{"formula": "HfSe3", "sg": "P21/m", "xc": "HSE", "theoretical energy gap [eV]": 0.95, "lab value": "band gap 1.02 eV"}
{"formula": "rhombohedral MgCr₄S₈ (magnesium chromium sulfide)", "sg": "R3̄m", "xc": "HSE", "theoretical energy gap [eV]": 0.00}
{"formula": "hexagonal Ti₆ZnTe₂ (titanium zinc telluride)", "sg": "P6̄2m", "xc": "r²SCAN", "theoretical energy gap [eV]": 0.00}
{"formula": "La5Sn3N", "sg": "P63/mcm", "xc": "HSE", "theoretical energy gap [eV]": 0.00}